Simulation summary

| Compound | Symmetry | measured | Method | Remark | Result |
|---|---|---|---|---|---|
| ZnO | F-43m | ZnO (hexagonal, P63mc): shear modulus = 45 GPa (293 K, polycrystal average from single-crystal data), Young's modulus = 122 GPa (293 K, polycrystal average from single-crystal data), Poisson's ratio = 0.358 (polycrystal, 293 K) | WC | - | G$_{Hill}$ 37.66 GPa; VRH Young's modulus 104.3 GPa; elastic constant C$_{11}$ 174.2 GPa; elastic constant C$_{12}$ 139.7 GPa; elastic constant C$_{44}$ 63.12 GPa; VRH Poisson's ratio 0.385 |
| Zn$_{6}$P$_{3}$I$_{2}$Br | No. 157 | - | DFT-PBEsol | - | G$_{Hill}$ 14.66 GPa; VRH Young's modulus 37.98 GPa; highest Γ-point phonon frequency of the simulation cell 383.4 cm^-1; enthalpy of mixing ΔH$_{mix}$ from the P3m1 end members Zn$_{2}$PI and Zn$_{2}$PBr -2.154 meV atom⁻¹; VRH Poisson's ratio 0.295; longitudinal wave velocity of the polycrystalline aggregate 3.312 km s⁻¹ |
| Hf3CN2 | Immm | - | PET-OMat-S (machine-learned potential) | - | G$_{Hill}$ 158.1 GPa; VRH Young's modulus 391.1 GPa; highest Γ-point phonon frequency of the simulation cell 601.5 cm^-1; enthalpy of mixing ΔH$_{mix}$ from the Fm$\bar{3}$m end members HfN and HfC -52.74 meV atom⁻¹; VRH Poisson's ratio 0.237; longitudinal wave velocity of the polycrystalline aggregate 5.870 km s⁻¹ |
| NaYAgIn | No. 99 | - | PET-OMat-S (machine-learned potential) | - | G$_{Hill}$ 11.63 GPa; VRH Young's modulus 29.02 GPa; elastic constant C$_{11}$ 45.34 GPa; elastic constant C$_{12}$ 24.78 GPa; elastic constant C$_{13}$ 20.66 GPa; elastic constant C$_{33}$ 15.18 GPa |
| Cd$_{2}$HgSeTe$_{2}$ | No. 156 | - | DFT (LDA) | doubtful | G$_{Hill}$ 13.94 GPa; VRH Young's modulus 38.14 GPa; elastic constant C$_{11}$ 70.31 GPa; elastic constant C$_{12}$ 40.81 GPa; elastic constant C$_{13}$ 33.64 GPa; elastic constant C$_{33}$ 76.75 GPa |
| Ni$_{2}$Cu$_{3}$ | No. 71 | - | EAM (force field) | - | G$_{Hill}$ 61.06 GPa; VRH Young's modulus 161.4 GPa |
| TiNiSi$_{4}$ | No. 166 | - | PET-OMat-S (machine-learned potential) | - | G$_{Hill}$ 63.91 GPa; VRH Young's modulus 163.1 GPa; elastic constant C$_{11}$ 188.5 GPa; elastic constant C$_{12}$ 94.86 GPa; elastic constant C$_{13}$ 72.72 GPa; elastic constant C$_{33}$ 235.9 GPa |
| PtAuSn$_{8}$ | No. 21 | - | PET-MAD-S 1.6 (machine-learned potential) | - | G$_{Hill}$ 22.03 GPa; VRH Young's modulus 58.19 GPa; VRH Poisson's ratio 0.321; longitudinal wave velocity of the polycrystalline aggregate 3.049 km s⁻¹; speed of sound (shear waves, polycrystal) 1.567 km s⁻¹; θ$_{D}$^el 179.1 K |
| CoCu$_{4}$ | No. 12 | - | MACE-MPA-0 (machine-learned potential) | - | G$_{Hill}$ 55.40 GPa; VRH Young's modulus 146.9 GPa |
| In4Al2B2SbAs7 | Amm2 | - | MACE-MPA-0 (machine-learned potential) | - | G$_{Hill}$ 22.39 GPa; VRH Young's modulus 59.78 GPa; highest Γ-point phonon frequency of the simulation cell 392.6 cm^-1; enthalpy of mixing ΔH$_{mix}$ from the Pmm2 end members In$_{2}$AlBSb$_{4}$ and In$_{2}$AlBAs$_{4}$ -5.614 meV atom⁻¹; VRH Poisson's ratio 0.335; empirical-model Hv 3.381 GPa |
| Cu | No. 225 | shear modulus = 48 GPa (fcc), Young's modulus = 117 GPa (hard temper), C11 = 168.4 GPa (single crystal, 300 K), C12 = 121.4 GPa (cubic, single crystal, 298 K), C44 = 75.4 GPa (at room temperature, by averaging published measurements, on single crystals), Poisson's ratio = 0.35 (298 K) | MEAM (force field) | - | G$_{Hill}$ 51.51 GPa; VRH Young's modulus 137.9 GPa; elastic constant C$_{11}$ 176.4 GPa; elastic constant C$_{12}$ 125.2 GPa; elastic constant C$_{44}$ 82.06 GPa; VRH Poisson's ratio 0.339 |
| Mn2SSe | P3m1 | - | PET-OMat-S (machine-learned potential) | not the ground state | G$_{Hill}$ 17.63 GPa; VRH Young's modulus 47.44 GPa; elastic constant C$_{11}$ 73.88 GPa; elastic constant C$_{12}$ 35.00 GPa; elastic constant C$_{13}$ 41.03 GPa; elastic constant C$_{33}$ 81.33 GPa |
| InGaAl2Sb4 | I-42m | - | PET-OMat-S (machine-learned potential) | - | G$_{Hill}$ 25.10 GPa; VRH Young's modulus 63.58 GPa; highest Γ-point phonon frequency of the simulation cell 304.6 cm^-1; enthalpy of mixing ΔH$_{mix}$ from the P$\bar{4}$m2 end members InAlSb$_{2}$ and GaAlSb$_{2}$ 0.710 meV atom⁻¹; VRH Poisson's ratio 0.267; empirical-model Hv 3.790 GPa |
| AgCu$_{2}$Sn | No. 11 | - | MACE-MPA-0 (machine-learned potential) | - | G$_{Hill}$ 23.30 GPa; VRH Young's modulus 64.31 GPa |
| ordered Sn$_{0.75}$Si$_{0.25}$ | No. 42 | - | GFN1-xTB (tight binding) | - | G$_{Hill}$ 15.32 GPa; VRH Young's modulus 42.19 GPa; enthalpy of mixing ΔH$_{mix}$ with respect to pure I4/mmm silicon and I4/mmm tin 49.25 meV atom⁻¹ |
| K2Ba3SrCa2 | R3m | - | PET-OMAD-S (machine-learned potential) | - | G$_{Hill}$ 2.55 GPa; VRH Young's modulus 7.08 GPa; elastic constant C$_{11}$ 15.31 GPa; elastic constant C$_{12}$ 8.15 GPa; elastic constant C$_{13}$ 7.86 GPa; elastic constant C$_{33}$ 16.03 GPa |
| WNb₂CN₂ | P3m1 | - | PET-OMAD-S (machine-learned potential) | - | G$_{Hill}$ 202.8 GPa; VRH Young's modulus 502.1 GPa; elastic constant C$_{11}$ 557.0 GPa; elastic constant C$_{12}$ 184.2 GPa; elastic constant C$_{13}$ 171.4 GPa; elastic constant C$_{33}$ 717.7 GPa |
| ordered Ga$_{0.2}$Al$_{0.8}$P | No. 44 | - | PET-OMAD-S+D3(BJ) (machine-learned potential) | - | G$_{Hill}$ 42.89 GPa; VRH Young's modulus 110.5 GPa; VRH Poisson's ratio 0.288; empirical-model Hv 6.476 GPa; longitudinal wave velocity of the polycrystalline aggregate 7.204 km s⁻¹; speed of sound (shear waves, polycrystal) 3.930 km s⁻¹ |
| Ga$_{3}$Al$_{3}$As$_{3}$Bi$_{2}$Sb | No. 8 | - | PET-OMat-S (machine-learned potential) | - | G$_{Hill}$ 28.89 GPa; VRH Young's modulus 72.38 GPa; VRH Poisson's ratio 0.253; longitudinal wave velocity of the polycrystalline aggregate 4.072 km s⁻¹; speed of sound (shear waves, polycrystal) 2.343 km s⁻¹; θ$_{D}$^el 255.9 K |
| ordered Hf$_{0.5}$Zr$_{0.5}$Al$_{3}$ | No. 63 | - | MACE-MPA-0 (machine-learned potential) | - | G$_{Hill}$ 81.90 GPa; VRH Young's modulus 199.9 GPa; highest Γ-point phonon frequency of the simulation cell 383.7 cm^-1; enthalpy of mixing ΔH$_{mix}$ from the I4/mmm end members ZrAl$_{3}$ and HfAl$_{3}$ -0.492 meV atom⁻¹; VRH Poisson's ratio 0.220; longitudinal wave velocity of the polycrystalline aggregate 6.588 km s⁻¹ |
| WPtNi | No. 44 | - | PET-OMat-S (machine-learned potential) | - | G$_{Hill}$ 108.3 GPa; VRH Young's modulus 286.5 GPa; VRH Poisson's ratio 0.323; longitudinal wave velocity of the polycrystalline aggregate 4.892 km s⁻¹; speed of sound (shear waves, polycrystal) 2.504 km s⁻¹; θ$_{D}$^el 346.3 K |
| ZnIn$_{3}$Se$_{3}$S | No. 221 | - | PET-OMat-S (machine-learned potential) | - | G$_{Hill}$ 21.70 GPa; VRH Young's modulus 56.86 GPa; elastic constant C$_{11}$ 78.93 GPa; elastic constant C$_{12}$ 35.48 GPa; elastic constant C$_{44}$ 21.68 GPa; highest Γ-point phonon frequency of the simulation cell 158.6 cm^-1 |
| NaCl-type SnS | - | SnS (Pnma): shear modulus = 14.5 GPa (ultrasonic pulse echo), Young's modulus = 39.6 GPa (ultrasonic pulse echo), Poisson's ratio = 0.251 (polycrystal, 97% dense, ultrasonic longitudinal and transverse speeds) | DFT-PBEsol | - | G$_{Hill}$ 32.38 GPa; VRH Young's modulus 83.06 GPa; elastic constant C$_{11}$ 156.1 GPa; elastic constant C$_{12}$ 17.36 GPa; elastic constant C$_{44}$ 18.36 GPa; VRH Poisson's ratio 0.282 |
| ordered SnSe$_{0.75}$S$_{1.25}$ | No. 8 | - | PET-OMat-S+D3(BJ) (machine-learned potential) | - | G$_{Hill}$ 20.32 GPa; VRH Young's modulus 51.15 GPa; VRH Poisson's ratio 0.259 |
| Ba$_{3}$Sr$_{3}$GaBiO$_{2}$ | No. 115 | - | SevenNet-l3i5 (machine-learned potential) | - | G$_{Hill}$ 13.72 GPa; VRH Young's modulus 35.55 GPa; highest Γ-point phonon frequency of the simulation cell 235.1 cm^-1; VRH Poisson's ratio 0.296; longitudinal wave velocity of the polycrystalline aggregate 3.011 km s⁻¹; speed of sound (shear waves, polycrystal) 1.622 km s⁻¹ |
| ordered Ta$_{0.8}$Nb$_{0.2}$C | No. 12 | - | PET-OMAD-S (machine-learned potential) | - | G$_{Hill}$ 153.5 GPa; VRH Young's modulus 393.6 GPa |
| VMnAlC | P-6m2 | - | PET-OMat-S (machine-learned potential) | - | G$_{Hill}$ 111.5 GPa; VRH Young's modulus 270.1 GPa; elastic constant C$_{11}$ 303.3 GPa; elastic constant C$_{12}$ 72.68 GPa; elastic constant C$_{13}$ 89.38 GPa; elastic constant C$_{33}$ 296.7 GPa |
| Ba$_{2}$ZnTeO$_{6}$ | No. 225 | - | DFT-PBE | doubtful | G$_{Hill}$ 48.41 GPa; VRH Young's modulus 126.3 GPa; elastic constant C$_{11}$ 138.7 GPa; elastic constant C$_{12}$ 92.27 GPa; elastic constant C$_{44}$ 78.77 GPa; VRH Poisson's ratio 0.305 |
| MgZnSn2O6 | R3 | - | rigid-ion Morse (force field) | - | G$_{Hill}$ 76.50 GPa; VRH Young's modulus 197.7 GPa; highest Γ-point phonon frequency of the simulation cell 768.2 cm^-1; enthalpy of mixing ΔH$_{mix}$ from the R32 end members ZnSnO$_{3}$ and MgSnO$_{3}$ -0.234 meV atom⁻¹; VRH Poisson's ratio 0.292; longitudinal wave velocity of the polycrystalline aggregate 6.456 km s⁻¹ |
| Mg$_{2}$Cu$_{3}$Ag | No. 166 | - | EAM (force field) | - | G$_{Hill}$ 28.81 GPa; VRH Young's modulus 77.96 GPa; highest Γ-point phonon frequency of the simulation cell 268.6 cm^-1; VRH Poisson's ratio 0.353; longitudinal wave velocity of the polycrystalline aggregate 4.644 km s⁻¹; speed of sound (shear waves, polycrystal) 2.215 km s⁻¹ |
| Fe$_{2}$CoNi$_{3}$O$_{8}$ | No. 166 | - | PET-OMat-S (machine-learned potential) | - | G$_{Hill}$ 68.08 GPa; VRH Young's modulus 179.6 GPa; highest Γ-point phonon frequency of the simulation cell 639.2 cm^-1; VRH Poisson's ratio 0.319; longitudinal wave velocity of the polycrystalline aggregate 6.840 km s⁻¹; speed of sound (shear waves, polycrystal) 3.525 km s⁻¹ |
| Hf$_{2}$TaNbC$_{4}$ | No. 12 | - | PET-OMat-S (machine-learned potential) | - | G$_{Hill}$ 183.7 GPa; VRH Young's modulus 447.1 GPa; VRH Poisson's ratio 0.217; longitudinal wave velocity of the polycrystalline aggregate 6.539 km s⁻¹; speed of sound (shear waves, polycrystal) 3.933 km s⁻¹; θ$_{D}$^el 567.8 K |